First-principles data

At the PBEsol level, Mo2Cr3Fe [R-3m] (uniaxial strain ∥ [11-20]: -3%) (remark: without LO-TO splitting) shows a highest optical phonon frequency at Γ of 403 1/cm.

At the PBEsol level, Ta2AlC MAX phase [P6_3/mmc] (biaxial ε_∥ = -1.2%, (10-10) plane) shows a lowest zone-center optical phonon frequency (negative if imaginary) of 66.93 1/cm.

At the EAM (force field) level, NiCu3Al2 [P-3m1] shows an isotropic shear modulus μ (Hill approximation) of 24.45 GPa, a Young's modulus (Voigt–Reuss–Hill average) of 66.59 GPa, a c11 of 115.4 GPa, a c12 of 59.28 GPa, a c13 of 53.81 GPa and a c33 of 163.8 GPa.

At the r2SCAN level, B3AlP3As [Amm2] shows an enthalpy of formation of -0.16 eV/atom.

According to r2SCAN, Ba2Bi2O2Te2S [C2/m] has a max. Γ phonon freq. (computed cell) of 517.0 1/cm and an E_mix (ref. Ba2Bi2O2S3 and Ba2Bi2O2Te3, both C2/m) of -12.61 meV/atom.

At the LDA level, Ga2In3As3Sb2 [Imm2] (remark: doubtful: it includes the strain energy of another functional's geometry) shows an enthalpy of formation of -0.16 eV/atom.

At the r2SCAN level, Au2Ag3 [Immm] shows a lowest zone-center optical phonon frequency (negative if imaginary) of 47.15 1/cm.

According to rVV10, ZrVS3Se [P3m1] (using the ZrSnS3Se cell parameters) has an electronic DOS in a window of about ±0.2 eV centered on the Fermi energy of 0.653 states/eV per atom, an electron spin polarization in an energy window around E_F of 88.30 % and a maximum spin magnetic moment on a single atom of 1.307 μB.

At the r2SCAN level, ordered Mg0.5Cd0.5S [R3m] (at a pressure of 3 GPa) (remark: without LO-TO splitting) shows a highest optical phonon frequency at Γ of 367 1/cm.

According to HSE06, ordered Ga0.2Al0.8P [I-4] (biaxial ε_∥ = -1.6%, (001) plane) has a calculated E_gap of 2.16 eV.

At the r²SCAN+D3(BJ) level, HfPt2Se3Te3 [P3m1] shows a calculated E_gap of 0.00 eV.

According to PET-MAD-S 1.6 (machine-learned potential), ScPdSi [P6_3/mmc] has a bulk modulus of 121 GPa.

According to vdW-DF2, CoAsS4 [C2/m] has an atomic volume of 20.8 Å^3/atom.

According to vdW-DF2, In6N2P3As [P3m1] has an atomic volume of 25.1 Å^3/atom.

At the LDA level, PbSiGe2 [C2/m] (uniaxial strain ∥ [010]: +3%) shows an electronic DOS in a window of about ±0.2 eV centered on the Fermi energy of 0.048 states/eV per atom, an E_strained − E_unstrained of 6.587 meV/atom and a uniaxial tensile stress (negative in compression) of 2.808 GPa.

At the vdW-DF2 level, WIr2Ni [I4/mmm] shows a lowest zone-center optical phonon frequency (negative if imaginary) of 110.2 1/cm.

According to PET-MAD-S 1.6 (machine-learned potential), Hf2Bi [I4/mmm] has an atomic volume of 23.5 Å^3/atom.

At the HISS level, molybdenum trioxide-II [P2_1/m] (biaxial ε_∥ = +1.5%, (001) plane) shows a calculated minimum direct band gap of 5.096 eV. When MoO3 (orthorhombic alpha-MoO3, Pnma) is measured, the smallest direct gap is 3.2 eV (nanostructure, diffuse reflectance spectroscopy).

At the LDA level, LaAgIn3 [I4mm] shows an electronic DOS in a window of about ±0.2 eV centered on the Fermi energy of 0.308 states/eV per atom.

At the RPA@r²SCAN level, Ti3TaC [Pm-3m] shows an enthalpy of formation of -0.25 eV/atom.

At the r2SCAN level, CsRbO [F-43m] shows an electron effective mass of 0.36 m0.

At the PET-OMAD-S (machine-learned potential) level, ScZrRhCu [F-43m] shows a lowest zone-center optical phonon frequency (negative if imaginary) of 74.90 1/cm.

According to AM05, Hf2NbC2N [I4mm] (using the Hf2ZrC2N cell parameters) has an electronic DOS in a window of about ±0.2 eV centered on the Fermi energy of 0.303 states/eV per atom.

According to LDA, YScIn2N4 [P4/mmm] (biaxial ε_∥ = +3.6%, (001) plane) has an E_strained − E_unstrained of 31.38 meV/atom and an average in-plane normal stress (+ tensile, − compressive) of 10.18 GPa.

According to PBEsol, AgZrPO5 [C2/c] has an atomic volume of 13.4 Å^3/atom.

At the GW (G0W0 from HSE06) level, SnPtS2Se2 [C2/m] shows a calculated minimum direct band gap of 2.075 eV.

At the HSE06 level, K2InBiI6 [R3] shows a density of 4.006 g/cm3, an average nearest-neighbor distance of 3.217 angstrom, a cell length a of 8.626 angstrom, a c-axis lattice parameter of 22.45 angstrom and a mean interatomic distance between iodine and its 4 nearest neighbouring atoms of 3.436 angstrom.

According to PBEsol, SiC2N4 [Pn-3m] (at 4 GPa) (remark: without LO-TO splitting) has a highest optical phonon frequency at Γ of 2497 1/cm.

At the DD-PBE0 level, CdHgSb4S8 [C2/m] shows a calculated E_gap of 1.30 eV.

At the PBEsol level, potassium hexachlorostannate [P-3m1] shows a static relative permittivity of 10.3.

According to HSE06, FeRh2Sn [I4/mmm] (remark: not the ground state) has an enthalpy of formation of -0.61 eV/atom.

According to HSE06, aluminum nitride [F-43m] (shear strain of +3.6% between the [001] and [110] directions) has a calculated minimum direct band gap of 5.395 eV, an E_strained − E_unstrained of 8.175 meV/atom and a τ_shear of 6.996 GPa. Measurements on AlN (F-43m) find a smallest direct gap of 5.93 eV (film, spectroscopic ellipsometry).